Calculated properties

Zn4Se2STe (Cm)
functional: N12
energy of formation: -0.57 eV/atom

CdZnMg2Se4 (Cm)
functional: DFT (PBEsol)
remark: without LO-TO splitting
top optical phonon: 293 cm-1

IrKSe2 (R3m)
functional: DFT (PBEsol)
mean electron mass: 0.33 m_e

MgHgCd2Te4 (Pmm2)
functional: hybrid DFT (HSE06)
density: 5.705 g/cm³
mean distance to the nearest neighbour: 2.820 Å
lattice constant a: 4.631 Å
lattice constant b: 9.237 Å
lattice constant c: 6.533 Å
mean distance from the Te site to its 4 nearest neighbours: 2.831 Å

BaMgSiSn2 (I-4m2)
functional: DFT (r2SCAN)
lowest optical phonon at the zone centre (negative if imaginary): 33.34 cm⁻¹

SnOsMn2 (F-43m)
functional: hybrid DFT (HSE06)
density of states within about 0.2 eV of the Fermi level: 0.240 states/eV per atom
spin polarisation near the Fermi level: 54.24 %
shear modulus (Hill average): 42.20 GPa
Young's modulus (Hill average): 115.5 GPa
elastic constant C11: 156.1 GPa
elastic constant C12: 142.2 GPa

Rh2Cr (P63/mmc), biaxial ε_∥ = +1%, (11-20) plane
functional: SCAN+rVV10
volume: 12.9 Å³/atom

Lu2LiO3H (Immm)
functional: MACE-MPA-0 (machine-learned potential)
remark: without LO-TO splitting
top optical phonon: 1750 cm-1

alpha-elemental tin (Fd-3m)
functional: DFT (r2SCAN)
remark: without LO-TO splitting
top optical phonon: 189 cm-1
measured: Sn (diamond cubic (alpha-Sn), Fd-3m): highest zone-centre phonon = 198 cm⁻¹ (film, 300 K, Raman spectroscopy)

δ-Al3Ni2 (P-3m1), -3% uniaxial strain along [11-20], other dimensions held
functional: DFT (PBEsol)
remark: without LO-TO splitting
top optical phonon: 404 cm-1

ZnCdMg2Se3S (Cm)
functional: DFT (PBEsol)
mean electron mass: 0.15 m_e

HfK2BrI5 (I4mm)
functional: DFT (PBEsol)
remark: without LO-TO splitting
top optical phonon: 197 cm-1

CsPbBr3 (caesium lead bromide) (R-3c), under biaxial strain of +3% in the (0001) plane, other dimensions fixed
functional: TASK
calculated smallest direct gap: 3.483 eV

In3GaAs4 (Pmm2)
functional: DFT (r2SCAN)
volume: 27.0 Å³/atom

Ge5SSe4 (C2/m)
functional: DFT (PBEsol)
volume: 21.0 Å³/atom

Ga2Ag2SSe3 (C2)
functional: DD-r2SCANH
calculated band gap: 1.80 eV